{"formula": "monoclinic SrAuSbTe3", "sg": "P21/m", "case": "(010) surface plane, 6.6 Å thick", "xc": "hybrid DFT (HSE06)", "theoretical band gap [eV]": 1.25}
{"formula": "Y5SiSe4", "sg": "I4/m", "xc": "hybrid DFT (HSE06)", "theoretical band gap [eV]": 0.00}
{"formula": "monoclinic Sn5S2Se8", "sg": "C2/m", "xc": "BEEF-vdW", "theoretical band gap [eV]": 0.86, "measured": "SnS0.4Se1.6 (alloy, P-3m1): optical gap = 1.41 eV (300 K, piezoreflectance)"}
{"formula": "tetragonal La3GeN", "sg": "P4/mbm", "case": "(100) surface plane, 10.5 Å thick", "xc": "hybrid DFT (HSE06)", "theoretical band gap [eV]": 0.00}
{"formula": "tetragonal Ti4CuBi2", "sg": "I4/mcm", "case": "(100) surface plane, 10.5 Å thick", "xc": "hybrid DFT (HSE06)", "theoretical band gap [eV]": 0.00}
{"formula": "rhombohedral Sc4C2F", "sg": "R-3m", "case": "(11-20) surface plane, 4.9 Å thick", "xc": "DFT (r2SCAN)", "theoretical band gap [eV]": 0.00}
{"formula": "rhombohedral Sc2Te3", "sg": "R-3", "case": "(11-20) surface plane, 3.5 Å thick", "xc": "DFT (r2SCAN)", "theoretical band gap [eV]": 1.08}
{"formula": "monoclinic Ga5P3As2", "sg": "C2", "case": "(100) surface plane, 17.5 Å thick", "xc": "WC", "theoretical band gap [eV]": 1.05, "measured": "bulk GaAs0.4P0.6 (alloy, F-43m): band gap = 2.1 eV (300 K)"}
{"formula": "CeCo2Ge2", "sg": "I4/mmm", "xc": "DFT (r2SCAN)", "remark": "doubtful", "theoretical band gap [eV]": 0.00}
{"formula": "Ti2RuCoSi2", "sg": "Pmn21", "case": "(100) surface, 3.8 Å film", "xc": "r²SCAN+rVV10", "theoretical band gap [eV]": 0.00}
{"formula": "Zr2Ta2Rh", "sg": "I4/mmm", "xc": "hybrid DFT (HSE06)", "theoretical band gap [eV]": 0.00}
{"formula": "orthorhombic Zr4N", "sg": "Cmce", "case": "(110) surface plane, 8.4 Å thick", "xc": "MS-B86bl", "theoretical band gap [eV]": 0.00}
{"formula": "trigonal AlInGa2O6", "sg": "P31", "xc": "HSEsol", "theoretical band gap [eV]": 3.97}
{"formula": "TaCo", "sg": "Cmcm", "case": "(010) surface, 4.1 Å film", "xc": "HISS", "theoretical band gap [eV]": 0.00}
{"formula": "V2NAs", "sg": "P63/mmc", "case": "(11-20) surface, 7.6 Å film", "xc": "DFT (r2SCAN)", "theoretical band gap [eV]": 0.00}
{"formula": "cubic TiFe2Si", "sg": "Fm-3m", "case": "(110) surface plane, 6.0 Å thick", "xc": "hybrid DFT (HSE06)", "remark": "doubtful", "theoretical band gap [eV]": 0.00, "measured": "TiFe2Si (full Heusler L2_1, Fm-3m): band gap = 0.4 eV (film, 300 K, optical absorption)"}
{"formula": "tetragonal BeZn4Te5", "sg": "I-4", "xc": "rSCAN", "theoretical band gap [eV]": 2.12}
{"formula": "tetragonal Ti5Ru3", "sg": "P4/mmm", "xc": "HISS", "theoretical band gap [eV]": 0.00}
{"formula": "K2Po", "sg": "Fm-3m", "case": "(111) surface, 19.1 Å film", "xc": "DFT (r2SCAN)", "theoretical band gap [eV]": 2.07}
{"formula": "orthorhombic Ag2GeS3", "sg": "Imm2", "case": "(100) surface plane, 3.8 Å thick", "xc": "hybrid DFT (HSE06)", "theoretical band gap [eV]": 2.92, "measured": "bulk Ag2GeS3 (Cmc21): band gap = 1.98 eV (optical absorption edge)"}
{"formula": "rhombohedral Cd3ZnS3Te", "sg": "R3m", "case": "(11-20) surface plane, 12.4 Å thick", "xc": "hybrid DFT (HSE06)", "theoretical band gap [eV]": 2.12}
{"formula": "orthorhombic SrCd2", "sg": "Imma", "case": "(110) surface plane, 8.5 Å thick", "xc": "DFT (LDA)", "theoretical band gap [eV]": 0.00}
{"formula": "monoclinic La2Ti2O7", "sg": "C2/m", "xc": "vdW-DF2", "theoretical band gap [eV]": 4.10, "measured": "La2Ti2O7 (P21): optical gap = 4.0 eV"}
{"formula": "β-NaGaO2", "case": "(010) surface plane, 3.6 Å thick", "xc": "HSE03", "theoretical band gap [eV]": 3.51}